With SCAN, we obtain for antifluorite Be2C a mean atomic volume of 7 Å^3/atom. In experiments on it, the volume is 6.77 Å³/atom (diffraction).

Calculations on δ-TaN in Fm-3m, cubic with optB86b-vdW yield a mean atomic volume of 11 Å^3/atom. When TaN (P6/mmm) is measured, the volume is 11.28 Å³/atom (diffraction).

With SCAN, we obtain for Ba2BiInS5 in Cmc21 a mean atomic volume of 28 Å^3/atom. Experiment gives Ba2BiInS5 (Cmc21) a volume of 27.36 Å³/atom (293 K, diffraction).

Calculations on demicheleite-(Cl) (BiSCl) in Pnma with optB86b-vdW yield a mean atomic volume of 26 Å^3/atom. Experiment gives BiSCl (Pnma) a volume of 25.79 Å³/atom (diffraction).

With revPBE, we obtain for Rh2TiSn in I4/mmm, tetragonal a mean atomic volume of 16 Å^3/atom.

With DFT-PBEsol, we obtain for PbBiO2Cl in Cmcm, orthorhombic a mean atomic volume of 19 Å^3/atom. Experimentally, it has a volume of 19.49 Å³/atom (diffraction).

Calculations on CsYZnSe3 in Cmcm, orthorhombic with r2SCAN+rVV10 yield a mean atomic volume of 30 Å^3/atom. Measurements on it find a volume of 29.82 Å³/atom (153 K, diffraction).

Calculations on Mo2BC in Cmcm, orthorhombic with B3LYP yield a mean atomic volume of 10 Å^3/atom.